DFT results

With DFT-r2SCAN, we obtain for In3Se2S2 in C2/m a lattice parameter a of 12.91 Å, a unit cell dimension b of 3.886 Å, a cell parameter along the c axis of 6.771 Å, a D_calc of 5.595 g/cm^3, an average nearest-neighbour interatomic distance of 2.686 Å and an angle β between the conventional lattice vectors a and c of 98.23 deg.
With DFT-r2SCAN, we obtain for niobium monoxide (NbO) in Pm-3m (-0.5% [111] uniaxial strain) a lattice parameter a of 4.215 Å, a D_calc of 7.243 g/cm^3, an average nearest-neighbour interatomic distance of 2.108 Å, a minimum first-shell coordination distance d_min of Nb of 2.108 Å, a maximum distance from Nb to its first-shell neighbors of 2.108 Å and a mean transverse strain ε_trans of 0.150 %. Experimentally, unstrained NbO (Pm-3m) has a = 4.21 Å (X-ray diffraction) and a density of 7.3 g/cm³ (X-ray).
With DFT-r2SCAN, we obtain for Bi2CsF7 in Cmmm (P = 2.5 GPa) a lattice parameter a of 7.192 Å, a unit cell dimension b of 11.65 Å, a cell parameter along the c axis of 4.487 Å, a D_calc of 6.041 g/cm^3, an average nearest-neighbour interatomic distance of 2.371 Å and a minimum first-shell coordination distance d_min of Bi of 2.260 Å.
Calculations on HgCu2SiSeTe3 in Cm with DFT-r2SCAN yield a lattice parameter a of 8.556 Å, a unit cell dimension b of 8.584 Å, a cell parameter along the c axis of 7.162 Å, a D_calc of 6.380 g/cm^3, an average nearest-neighbour interatomic distance of 2.493 Å and an angle β between the conventional lattice vectors a and c of 126.0 deg.
Calculations on CrRh2 in P63/mmc with DFT-PBEsol yield a lattice parameter a of 2.640 Å, a cell parameter along the c axis of 12.74 Å, a D_calc of 11.13 g/cm^3 and an average nearest-neighbour interatomic distance of 2.513 Å.
Calculations on PbCa3S4 in P4/mmm (P = 4 GPa) with DFT-r2SCAN yield a lattice parameter a of 4.008 Å, a cell parameter along the c axis of 11.33 Å, a D_calc of 4.156 g/cm^3, an average nearest-neighbour interatomic distance of 2.797 Å, a minimum first-shell coordination distance d_min of Pb of 2.834 Å and a maximum distance from Pb to its first-shell neighbors of 2.904 Å.
Calculations on B4P2AsSb in Pmm2 (P = 20 GPa) with DFT-r2SCAN yield a lattice parameter a of 3.242 Å, a unit cell dimension b of 6.500 Å, a cell parameter along the c axis of 4.618 Å, a D_calc of 5.151 g/cm^3, an average nearest-neighbour interatomic distance of 1.955 Å and a minimum first-shell coordination distance d_min of P of 1.915 Å.
With DFT-r2SCAN, we obtain for SnAgNaMgS4 in I-4 (+2.4% [001] uniaxial strain) a lattice parameter a of 5.918 Å, a cell parameter along the c axis of 11.42 Å, a D_calc of 3.338 g/cm^3, an average nearest-neighbour interatomic distance of 2.475 Å, a minimum first-shell coordination distance d_min of S of 2.412 Å and a maximum distance from S to its first-shell neighbors of 2.686 Å.
Calculations on Cr4NbHf in F-43m with DFT-r2SCAN yield a lattice parameter a of 6.980 Å, a D_calc of 9.362 g/cm^3 and an average nearest-neighbour interatomic distance of 2.607 Å.
With DFT-r2SCAN, we obtain for Be2Ge2PAs3 in C2 a lattice parameter a of 11.99 Å, a unit cell dimension b of 5.350 Å, a cell parameter along the c axis of 5.342 Å, a D_calc of 4.537 g/cm^3, an average nearest-neighbour interatomic distance of 2.249 Å and an angle β between the conventional lattice vectors a and c of 116.4 deg.
With DFT-r2SCAN, we obtain for trigonal silver dicyanamide (+1% [1-100] uniaxial strain) (remark: doubtful: two programs disagree under PBEsol) a lattice parameter a of 3.553 Å. Experimentally, unstrained AgC2N3 (P3121) has a = 3.599, c = 22.859 Å (single crystal, 293 K, single-crystal X-ray diffraction).
Calculations on Ga2AsSb in Pmm2 with DFT-r2SCAN yield a lattice parameter a of 4.179 Å, a unit cell dimension b of 12.56 Å, a cell parameter along the c axis of 5.868 Å, a D_calc of 5.434 g/cm^3 and an average nearest-neighbour interatomic distance of 2.514 Å.
Calculations on Be5Se2Te3 in I-4m2 (P = 6 GPa) with DFT-r2SCAN yield a lattice parameter a of 3.778 Å, a cell parameter along the c axis of 26.51 Å, a D_calc of 5.142 g/cm^3, an average nearest-neighbour interatomic distance of 2.295 Å, a minimum first-shell coordination distance d_min of Be of 2.232 Å and a maximum distance from Be to its first-shell neighbors of 2.365 Å.
Calculations on W3MoS3Se5 in P3m1 (at 4.5 GPa) with r2SCAN+D3(BJ) yield a lattice parameter a of 3.207 Å, a cell parameter along the c axis of 24.45 Å, a D_calc of 8.678 g/cm^3, an average nearest-neighbour interatomic distance of 2.452 Å, a minimum first-shell coordination distance d_min of W of 2.400 Å and a maximum distance from W to its first-shell neighbors of 2.511 Å.
Calculations on Hg3MgTe4 in I-42m with DFT-r2SCAN yield a lattice parameter a of 6.547 Å, a cell parameter along the c axis of 13.10 Å, a D_calc of 6.725 g/cm^3 and an average nearest-neighbour interatomic distance of 2.817 Å.
With DFT-r2SCAN, we obtain for Ge2Si2C in R3m ((0001) in-plane biaxial strain of -1.2%) a lattice parameter a of 3.562 Å, a cell parameter along the c axis of 45.32 Å, a D_calc of 4.269 g/cm^3, an average nearest-neighbour interatomic distance of 2.133 Å, a minimum first-shell coordination distance d_min of Si of 1.881 Å and a maximum distance from Si to its first-shell neighbors of 2.369 Å.
Calculations on Al4PAs3 in R3m with DFT-r2SCAN yield a lattice parameter a of 3.977 Å, a cell parameter along the c axis of 38.97 Å, a D_calc of 3.393 g/cm^3, an average nearest-neighbour interatomic distance of 2.422 Å, a minimum first-shell coordination distance d_min of As of 2.444 Å and a maximum distance from As to its first-shell neighbors of 2.457 Å.
With DFT-PBEsol, we obtain for La3TaO7 in C2221 a lattice parameter a of 7.667 Å, a unit cell dimension b of 10.98 Å, a cell parameter along the c axis of 7.779 Å, a D_calc of 7.194 g/cm^3 and an average nearest-neighbour interatomic distance of 2.151 Å.
With DFT-r2SCAN, we obtain for ZnCu2SiSe2Te2 in Fmm2 (-2% [001] uniaxial strain) a lattice parameter a of 8.161 Å, a unit cell dimension b of 8.272 Å, a cell parameter along the c axis of 11.23 Å, a D_calc of 5.554 g/cm^3, an average nearest-neighbour interatomic distance of 2.429 Å and a minimum first-shell coordination distance d_min of Cu of 2.410 Å.
With DFT-PBEsol, we obtain for Ag3SiF7 in Cm (+3% biaxial strain in the (100) plane) a lattice parameter a of 8.339 Å, a unit cell dimension b of 7.291 Å, a cell parameter along the c axis of 5.973 Å, a D_calc of 5.176 g/cm^3, an average nearest-neighbour interatomic distance of 1.880 Å and a minimum first-shell coordination distance d_min of F of 1.685 Å.
With DFT-PBEsol, we obtain for Al2NiPtCo2 in P-4m2 a lattice parameter a of 3.879 Å, a cell parameter along the c axis of 5.534 Å, a D_calc of 8.489 g/cm^3, an average nearest-neighbour interatomic distance of 2.369 Å and a mean interatomic distance between aluminum and its 8 nearest neighbouring atoms of 2.383 Å.
With DFT-HSE06, we obtain for ZnBeS2 in Pmc21 a lattice parameter a of 3.604 Å, a unit cell dimension b of 6.318 Å, a cell parameter along the c axis of 5.962 Å, a D_calc of 3.389 g/cm^3 and an average nearest-neighbour interatomic distance of 2.167 Å.
Calculations on PbSiGe2 in C2/m (+1% [010] uniaxial strain) with DFT-r2SCAN yield a lattice parameter a of 13.96 Å, a unit cell dimension b of 4.187 Å, a cell parameter along the c axis of 7.278 Å, a D_calc of 6.027 g/cm^3, an average nearest-neighbour interatomic distance of 2.487 Å and a minimum first-shell coordination distance d_min of Si of 2.394 Å.
With DFT-r2SCAN, we obtain for In4AgAu in P4/mmm a lattice parameter a of 4.638 Å, a cell parameter along the c axis of 6.643 Å, a D_calc of 8.878 g/cm^3, an average nearest-neighbour interatomic distance of 2.849 Å and a mean interatomic distance between silver and its 8 nearest neighbouring atoms of 2.857 Å.
With DFT-r2SCAN, we obtain for TiZrAs2 in R-3m a lattice parameter a of 3.768 Å, a cell parameter along the c axis of 18.37 Å, a D_calc of 6.373 g/cm^3 and an average nearest-neighbour interatomic distance of 2.633 Å.
With DFT-PBEsol, we obtain for AgPt2Mo in P4/mmm a lattice parameter a of 2.781 Å, a cell parameter along the c axis of 7.929 Å, a D_calc of 16.09 g/cm^3 and an average nearest-neighbour interatomic distance of 2.725 Å.
Calculations on Zn3Hg2Se4Te in R3m ((0001) in-plane biaxial strain of +1%) with DFT-r2SCAN yield a lattice parameter a of 4.251 Å, a cell parameter along the c axis of 51.55 Å, a D_calc of 6.428 g/cm^3, an average nearest-neighbour interatomic distance of 2.547 Å, a minimum first-shell coordination distance d_min of Hg of 2.648 Å and a maximum distance from Hg to its first-shell neighbors of 2.663 Å.
With DFT-r2SCAN, we obtain for silver aluminium sulfide (AgAlS2) in Pna21 (P = 2 GPa) a lattice parameter a of 6.520 Å, a unit cell dimension b of 7.934 Å, a cell parameter along the c axis of 6.414 Å, a D_calc of 3.983 g/cm^3, an average nearest-neighbour interatomic distance of 2.305 Å and a minimum first-shell coordination distance d_min of S of 2.235 Å. Experiment gives AgAlS2 (chalcopyrite, I-42d) at ambient pressure a density of 3.94 g/cm³.
With rev-vdW-DF2, we obtain for SiSSe in Cmmm (at 8 GPa) a lattice parameter a of 7.174 Å, a unit cell dimension b of 9.612 Å, a cell parameter along the c axis of 3.416 Å, a D_calc of 3.923 g/cm^3, an average nearest-neighbour interatomic distance of 2.174 Å and a minimum first-shell coordination distance d_min of Si of 2.126 Å. Experiment gives SiSSe (phase not stated) at ambient pressure a density of 2.63 g/cm³ (orthorhombic, shock-synthesised).
With DFT-PBEsol, we obtain for ZnPdLa2O6 in R-3 a lattice parameter a of 5.655 Å, a cell parameter along the c axis of 13.16 Å, a D_calc of 7.456 g/cm^3 and an average nearest-neighbour interatomic distance of 2.076 Å.
Calculations on Sc3As2S in P-3m1 (+1.2% biaxial strain in the (0001) plane) with DFT-r2SCAN yield a lattice parameter a of 3.861 Å, a cell parameter along the c axis of 9.251 Å, a D_calc of 4.404 g/cm^3, an average nearest-neighbour interatomic distance of 2.701 Å, a minimum first-shell coordination distance d_min of S of 2.707 Å and a maximum distance from S to its first-shell neighbors of 2.707 Å.
With DFT-r2SCAN, we obtain for HgPbTe2 in P-4m2 a lattice parameter a of 4.805 Å, a cell parameter along the c axis of 7.203 Å, a D_calc of 6.620 g/cm^3, an average nearest-neighbour interatomic distance of 2.939 Å and a mean interatomic distance between tellurium and its 4 nearest neighbouring atoms of 3.008 Å.